DFT results

GGA-PBEsol predicts that TaCo2 (Fd-3m) has a mean density of states in a window of roughly ±0.2 eV centred on E_F of 1.408 states/eV per atom, a spin polarisation of the electronic states near the Fermi level of -15.22 % and a maximum spin magnetic moment on a single atom of 0.282 Bohr magnetons.

GGA-PBEsol gives Cd2Zn6S7Se (P3m1) a volume of 20.8 Å³/atom.

HSE06@PBE predicts that Ga3PAs2 (Cc) has a calculated band gap E_g of 1.71 eV.

r2SCAN meta-GGA gives Ti4Co7Ge3Si3 (R3m) (-3% (0001) biaxial strain) (remark: doubtful) a strain energy of 32.71 meV per atom.

GGA-PBE gives Os2B3C (Pmn21) (at a pressure of 12 GPa) a maximum first-shell bond length around boron of 1.869 Å and a volume strain ε_V of -3.526 %.

GGA-PBE predicts that Sr2ZrNbO6 (P4/mmm) has a mean density of states in a window of roughly ±0.2 eV centred on E_F of 0.211 states/eV per atom.

GW (G0W0 from PBE) gives Ga3AlN4 (Pm) (-0.75% (001) biaxial strain) a calculated band gap E_g of 3.75 eV. Measurements on Ga3AlN4 (alloy, P63mc) find a band gap of 3.95 eV (film, 106 nm, 300 K, spectroscopic ellipsometry).

GGA-PBEsol predicts that GeSnO4 (Cmmm) has a volume of 10.8 Å³/atom.

GGA-PBEsol predicts that NaAgO2 (C2/m) (+1.5% shear strain between [010] and [100]) has a calculated minimum vertical band gap of 1.044 eV.

DFT-LDA predicts that ZnGeO2 (C2/m) (remark: doubtful: it includes the strain energy of another functional's geometry) has an E_f of -1.30 eV atom⁻¹.

GGA-PBE gives L12 Pd3Au (Pm-3m) (+2% (110) biaxial strain) a mass density of 13.16 g cm⁻³, an average nearest-neighbor distance of 2.774 Å, a shortest Pd–neighbor distance in the first coordination shell of 2.774 Å, a maximum first-shell bond length around palladium of 2.881 Å and a strain along the (110) plane normal of -1.786 %.

GGA-PBE gives MnPtCu (P3m1) (remark: not the ground state) a mean density of states in a window of roughly ±0.2 eV centred on E_F of 0.743 states/eV per atom, an average electron speed at the Fermi level of 4.210 10⁵ m/s, a spin polarisation of the electronic states near the Fermi level of -45.57 % and a maximum spin magnetic moment on a single atom of 3.627 Bohr magnetons.

RPBE predicts that SrCuOS (Pm) (remark: doubtful: it includes the strain energy of another functional's geometry) has an E_f of -1.20 eV atom⁻¹.

GGA-PBEsol predicts that Ba2TiSnO6 (P4/mmm) (+1.6% biaxial strain in the (100) plane) has a volume of 13.7 Å³/atom.

GW (G0W0 from PBE) predicts that YScAlN3 (P3m1) has a calculated minimum vertical band gap of 2.308 eV.

PBE+D3(BJ) gives WZrTe4 (P21/m) a mass density of 8.179 g cm⁻³, an average nearest-neighbor distance of 2.810 Å, an a-axis length of 6.408 Å, a b of 3.623 Å, a lattice parameter c of 13.86 Å and a cell angle beta (conventional cell) of 97.81 °.

GGA-PBE predicts that Cs4SnPI3 (P-6m2) (+0.5% uniaxial strain parallel to [0001]) has a volume of 58.6 Å³/atom.

GGA-PBE predicts that 2H-silicon carbide (P63mc) (-2.25% uniaxial strain parallel to [11-20]) has an average high-frequency dielectric constant of 7.000 and an isotropically averaged refractive index n(λ → ∞) of 2.646. When unstrained SiC (2H, P63mc) is measured, the electronic permittivity is 6.51 (in the basal plane) and the refractive index is 2.6686 (at 500 nm).

DFT-LDA predicts that MnFe2Ni3 (P4/mmm) (-1.6% biaxial strain in the (001) plane) has an a-axis length of 2.354 Å, a lattice parameter c of 10.82 Å, a mass density of 9.489 g cm⁻³, an average nearest-neighbor distance of 2.354 Å, a shortest Fe–neighbor distance in the first coordination shell of 2.354 Å and a maximum first-shell bond length around iron of 2.472 Å.

DFT-LDA predicts that indium bismuthide (InBi) (Pmmn) (-3% (001) biaxial strain) has a N(E_F) of 0.461 states/eV per atom.

GGA-PBE predicts that Zr2CoNiIn (Cmmm) (+1.5% (001) biaxial strain) has a mean density of states in a window of roughly ±0.2 eV centred on E_F of 0.633 states/eV per atom.

GGA-PBEsol predicts that SiSn (I212121) has a bulk elastic modulus of 62 GPa.

PET-OMat-S (machine-learned potential) gives NaCrMn3O8 (P-1) a volume of 13.2 Å³/atom.

WC predicts that In4GaP3Sb2 (R3m) has a calculated band gap E_g of 0.00 eV.